Simulation summary

Formula, Space group, System, Functional, Remark, Result, lab value
Pd₃FeCu₂, "P4/mmm, no. 123", -, BLYP, -, E_form -0.11 eV per atom, -
Si2CGe, Pmm2, -, PBEsol, "doubtful: the k-mesh, or the interpolation on it, may be too coarse", a-axis length 3.363 angstrom; b lattice parameter 3.569 angstrom; c-axis lattice parameter 5.120 angstrom; smallest first-neighbour distance of germanium 2.081 angstrom; largest Ge–ligand distance in the first coordination shell 2.338 angstrom, -
TiHfGaAl, "Pmmm, no. 47", -, r²SCAN, -, cell volume per atom 17.0 Å^3/atom, -
FeScF₆, "R-3, no. 148", -, HSE06, doubtful, minimum optical phonon frequency ω_min at the Γ point (imaginary modes negative) 14.84 cm-1, -
Mg₅S₃Se₂, "I-4m2, no. 119", -, PBEsol, -, ε(0) 7.0, -
Mn₃HgTe₄, "P1, no. 1", +3% [010] uniaxial strain, HSE12s, -, theoretical energy band gap 1.86 eV, -
YHBrI, "P6₃mc, no. 186", -2% [0001] uniaxial strain, RS-DDH, -, theoretical direct band gap 4.755 eV, -
GaSb, "R-3m, no. 166", -, LDA, -, cell volume per atom 27.9 Å^3/atom, -
NaYS₂, "R-3m, no. 166", -, PBEsol, without LO-TO splitting, top zone-centre optical mode 272 cm-1, "highest zone-centre phonon = 279 cm⁻¹ (powder, Raman)"
1T-TaS₂, -, +1.2% [11-20] uniaxial strain, rVV10, without LO-TO splitting, top zone-centre optical mode 358 cm-1, "unstrained TaS2 (2H, P63/mmc): highest zone-centre phonon = 404 cm⁻¹ (single crystal, 300 K, Raman spectroscopy)"
Na₂SnGeCl₆, "R3, no. 146", -, HSE06, without LO-TO splitting, top zone-centre optical mode 303 cm-1, -
B20 PtAl, P213, -, HISS, -, density of states N(E) averaged over approximately EF ± 0.2 eV 0.145 states/eV per atom, -
BeZn₂CdSeTe₃, "Pm, no. 6", -, DD-RSH-CAM, -, theoretical energy band gap 2.07 eV, -
Ba3Be3AsP2H3, R3, -, r²SCAN, -, ε(0) 14.2, -
Sc₆P₃TeSe₂, "C2/m, no. 12", in the unit cell of Sc₆As₃TeSe₂, SevenNet-0 (machine-learned potential), without LO-TO splitting, top zone-centre optical mode 279 cm-1, -
Zr₂CuZn, "P4/mmm, no. 123", -, PBEsol, -, density of states N(E) averaged over approximately EF ± 0.2 eV 0.942 states/eV per atom; average vF 2.562 10⁵ m/s; Hill shear modulus 30.07 GPa; VRH-averaged elastic modulus E 83.39 GPa; elastic stiffness coefficient c11 143.1 GPa; elastic stiffness coefficient c12 111.2 GPa, -